Simulation summary

Calculations on tetragonal MgZn4O5 (I-4m2, No. 119) with rigid-ion Morse (force field) yield an elastic constant C44 of 66.10 GPa.
Calculations on CsCl-type MgLa with DFT (PBEsol) yield an elastic constant C44 of 39.20 GPa, a Poisson's ratio (Hill average) of 0.254, a longitudinal speed of sound in a polycrystal of 3.815 km/s, a transverse speed of sound in a polycrystal of 2.191 km/s and an elastic Debye temperature of 233.7 K.
With Stillinger-Weber (force field), we obtain for trigonal CdHgZnSe3 (P3m1, No. 156) an elastic constant C44 of 19.76 GPa, a Poisson's ratio (Hill average) of 0.310, a longitudinal speed of sound in a polycrystal of 3.715 km/s, a transverse speed of sound in a polycrystal of 1.950 km/s and an elastic Debye temperature of 219.1 K.
Calculations on CuAl2B6 (R-3m) with MACE-MPA-0 (machine-learned potential) yield an elastic constant C44 of 15.93 GPa and a Poisson's ratio (Hill average) of 0.377.
With MACE-MPA-0 (machine-learned potential), we obtain for rhombohedral Ti4S7Te (R3m, No. 160) an elastic constant C44 of 24.85 GPa.
With PET-OMat-S (machine-learned potential), we obtain for tetragonal Cs2PbGeI6 (P4/mmm, No. 123) an elastic constant C44 of 4.73 GPa.
Calculations on tungsten with DFT (PBE) yield an elastic constant C44 of 143.4 GPa, a Poisson's ratio (Hill average) of 0.289, a longitudinal speed of sound in a polycrystal of 5.157 km/s, a transverse speed of sound in a polycrystal of 2.809 km/s and an elastic Debye temperature of 368.9 K. As measured, it has a C44 of 151.4 GPa (cubic, single crystal, 293 K), a Poisson's ratio of 0.28 (bcc), a longitudinal speed of sound of 5410 m/s (polycrystal, drawn), a transverse speed of sound of 2870 m/s (bcc) and a Debye temperature of 384.3 K (from elastic constants, ultrasonic elastic constants at low temperature).
With PET-OMat-S (machine-learned potential), we obtain for WC-type tungsten mononitride an elastic constant C44 of 87.30 GPa.